Computed values

Calculations on Ge4S2SeTe (Cm, no. 8) with rev-vdW-DF2 yield an electron effective mass m* of 0.24 m0.
Calculations on In6Se7 (indium selenide) (P2_1/m, no. 11) ((100) in-plane biaxial strain of -2.25%) with PBEsol yield a longest Se–neighbour distance in the first coordination sphere of 3.051 Å and a strain perpendicular to the (100) plane of 2.029 %.
With MACE-MPA-0 (machine-learned potential), we obtain for In3GaAs4 (Cm) an enthalpy of formation of -0.26 eV per atom.
Calculations on HfTiC2 (P4/mmm) with PBE (remark: without LO-TO splitting) yield a highest-frequency Γ mode without LO–TO splitting of 636 cm^-1.
With PBEsol, we obtain for Mn2AuAl intermetallic (Pmmm, no. 47) ((001) in-plane biaxial strain of +0.75%) a unit cell dimension a of 2.823 Å, a lattice parameter b of 3.731 Å, a c of 5.393 Å, a mass density of 9.760 g/cm^3, a mean nearest-neighbour distance of 2.634 Å and a shortest Au nearest-neighbour distance of 2.696 Å.
Calculations on RbLuPI (R3m) (at 4 GPa) with PBEsol yield an electron effective mass m* of 0.63 m0.
Calculations on Cd5ZnS3Se3 (P3m1, no. 156) with Stillinger-Weber (force field) (remark: without LO-TO splitting) yield a highest-frequency Γ mode without LO–TO splitting of 418 cm^-1.
With optB86b-vdW, we obtain for HfSi7C8 (Pm, no. 6) an electron effective mass m* of 0.44 m0.
With SevenNet-0 (machine-learned potential), we obtain for zirconium (Zr) (Fm-3m, no. 225) a bulk modulus of 90 GPa. Measurements on Zr (P63/mmc) find a bulk modulus of 94.5 GPa (adiabatic, ultrasonics).
With PBE, we obtain for TiGeO4 (Cmmm, no. 65) ((010) in-plane biaxial strain of +0.5%) a volume of 10.5 Å³/atom.
With PBE, we obtain for Lu2CoGa3 intermetallic (P6_3/mmc, no. 194) a magnetization M of 0.04 μ_B/atom.
Calculations on HfNbO4 (hafnium niobium oxide) (R-3m, no. 166) (uniaxial [0001] strain of +3.6%, laterally clamped) with r2SCAN yield a mean nearest-neighbour distance of 2.176 Å, a shortest Hf nearest-neighbour distance of 2.180 Å and a longest Hf–neighbour distance in the first coordination sphere of 2.260 Å.
With PBEsol, we obtain for NiCu2 intermetallic (Fm-3m, no. 225) a mass density of 7.905 g/cm^3, a mean nearest-neighbour distance of 2.332 Å, a unit cell dimension a of 5.384 Å and a mean bond length between the Cu site and its 4 nearest neighbours of 2.332 Å.
Calculations on Tl2TeCl6 (Fm-3m) (+1.5% biaxial strain in the (001) plane) with PBEsol yield a calculated bandgap of 2.11 eV.
With HSE06@PBE, we obtain for WMoSe2Te2 (P-6m2) (-1.2% biaxial strain in the (0001) plane) a calculated Eg (direct) of 1.198 eV.
With PBEsol, we obtain for lacunar spinel Mo4AlS8 (F-43m, no. 216) an average DOS within approximately ±0.4 eV of the Fermi level of 0.521 states/eV per atom, a spin polarization around the Fermi energy of -5.35 % and a highest spin magnetic moment among all atomic sites of 0.106 μ_B.
Calculations on Fe3Pt intermetallic (Pm-3m, no. 221) with MS2 (remark: doubtful) yield an average DOS within approximately ±0.2 eV of the Fermi level of 1.272 states/eV per atom and a Fermi-surface average of vF of 3.564 10⁵ m/s.
Calculations on a freestanding sheet of WMoS4 (tungsten molybdenum sulfide) (+1.5% equibiaxial in-plane strain) with PBE yield a calculated Eg (direct) of 1.578 eV.
With PBE+D3(BJ), we obtain for Re2WTiTe8 (rhenium tungsten titanium telluride) (Pm, no. 6) an enthalpy of formation of -0.18 eV per atom.
Calculations on InAlAsBi (Pmm2) with PBEsol yield a volume of 29.8 Å³/atom.
With r2SCAN, we obtain for Rb2TaCl6 (Fm-3m) a wavenumber of the lowest-lying optical phonon at the Brillouin zone centre (negative if imaginary) of 43.72 cm^-1.
Calculations on rhombohedral lanthanum aluminum oxide ((0001) in-plane biaxial strain of -2%) with PBE yield a calculated Eg (direct) of 3.790 eV. Measurements on unstrained LaAlO3 (perovskite, R-3c) find a band gap of 5.6 eV.
Calculations on Mn2FeNbO6 (manganese iron niobium oxide) (R3, no. 146) with PW91 (remark: not the ground state; doubtful: it includes the strain energy of another functional's geometry) yield an enthalpy of formation of -1.77 eV per atom.
Calculations on MoW2O9 (Cmmm) (+3% uniaxial strain along [001]) with r2SCAN yield a longest Mo–neighbour distance in the first coordination sphere of 1.954 Å and an average transverse strain of -0.208 %.
With PBEsol, we obtain for BaAg2Se2 (barium silver selenide) (I4/mmm, no. 139) a C33 of 90.11 GPa, a C44 of 17.49 GPa, a Hill-averaged Poisson ratio of 0.328, an aggregate compressional wave velocity VP of 3.490 km s⁻¹, a transverse sound velocity vt of the polycrystalline aggregate of 1.766 km s⁻¹ and a Debye temperature derived from elastic moduli of 205.0 K.
Calculations on CuAu-ordered Ga2PAs (uniaxial [001] strain of +0.5%) with HSE06@PBE yield a calculated Eg (direct) of 1.906 eV. In the lab, GaP0.5As0.5 (alloy, F-43m) shows a smallest direct gap of 2.04 eV (polycrystal, 1e+17 carriers per cm³, 300 K, electroreflectance).
With HSE06@PBE, we obtain for bismuthyl fluoride (BiOF) (R-3m, no. 166) ((0001) in-plane biaxial strain of -1.2%) a calculated Eg (direct) of 4.412 eV. In the lab, unstrained BiOF (P4/nmm) shows a band gap of 3.93 eV (powder, diffuse reflectance).
Calculations on RuV2NbO8 (ruthenium vanadium niobium oxide) (Cm, no. 8) (uniaxial [001] strain of +2.25%) with PET-OMat-S (machine-learned potential) yield a volume of 13.0 Å³/atom.
With LDA (VWN), we obtain for NbSeTe (P3m1, no. 156) an average DOS within approximately ±0.4 eV of the Fermi level of 0.757 states/eV per atom.
Calculations on Sn2S3Se (P3m1, no. 156) with r2SCAN+rVV10 yield a calculated bandgap of 0.87 eV.
Calculations on InGaPAs (R3m, no. 160) with LDA yield a volume of 23.6 Å³/atom.
With PET-OMat-S+D3(BJ) (machine-learned potential), we obtain for Al3NO3 (R-3m, no. 166) (uniaxial [0001] strain of -1%) a volume of 9.1 Å³/atom.